Computed values

MS2 run on spinel ZnCr2O4 finished: formation energy per atom = -2.15 eV/atom [experiment: formation enthalpy = -1550 kJ/mol (298 K, thermochemical tables)]
revTPSS run on cubic perovskite KNbO3 finished: formation energy per atom = -2.52 eV/atom [experiment: KNbO3 (orthorhombic perovskite, Amm2): formation enthalpy = -2.769 eV/atom (powder, 298 K, oxide melt solution calorimetry with thermochemical cycle)]
HSEsol run on Ca3WO6 (space group P21/c) finished: formation energy per atom = -2.93 eV/atom [experiment: formation enthalpy = -2930.5 kJ/mol (298 K)]
BLYP run on cubic Laves phase HoPt2 finished: formation energy per atom = -1.14 eV/atom